Ca2SnO4 (Pbam): theory against experiment

Bulk modulus
- calculated, r2SCAN: 132 GPa
- calculated, MACE-MPA-0 (machine-learned potential): 118.5 GPa
- calculated, PBEsol: 127 GPa
- calculated, r²SCAN+rVV10: 136 GPa
- calculated, PBE: 116.8 GPa
- lab: 125 GPa (orthorhombic Pb2PtO4-type, 300 K, high-pressure synchrotron powder XRD)

Volume
- calculated, vdW-DF-cx: 13.18 Å³/atom
- calculated, r²SCAN+rVV10: 12.89 Å³/atom
- calculated, r²SCAN+D3(BJ)-ATM: 12.91 Å³/atom
- calculated, MS-B86bl: 13.56 Å³/atom
- calculated, r²SCAN+D3(BJ): 12.87 Å³/atom
- calculated, HSE06: 13.01 Å³/atom
- calculated, PBE: 13.43 Å³/atom
- calculated, LDA: 12.6 Å³/atom
- calculated, BLYP: 13.82 Å³/atom
- calculated, rigid-ion Morse (force field): 13.16 Å³/atom
- calculated, PET-MAD-S 1.6 (machine-learned potential): 13.03 Å³/atom
- calculated, r2SCAN: 13.02 Å³/atom
- calculated, PBEsol: 12.93 Å³/atom
- calculated, HSEsol: 12.67 Å³/atom
- lab: 13.02 Å³/atom (diffraction)

Band gap
- calculated, GW (G0W0 from HSE06): 5.25 eV
- calculated, GW (G0W0 from r²SCAN): 5.17 eV
- calculated, HSE06: 4.50 eV
- calculated, r2SCAN: 3.52 eV
- calculated, HLE17: 3.75 eV
- calculated, mBJ: 4.79 eV
- calculated, LAK: 3.55 eV
- calculated, PBEsol: 2.88 eV
- calculated, PBE0: 5.27 eV
- calculated, WC: 2.83 eV
- calculated, QSGW: 6.45 eV
- calculated, LDA: 2.81 eV
- calculated, SG4: 2.93 eV
- calculated, PBE: 2.75 eV
- lab: 5.05 eV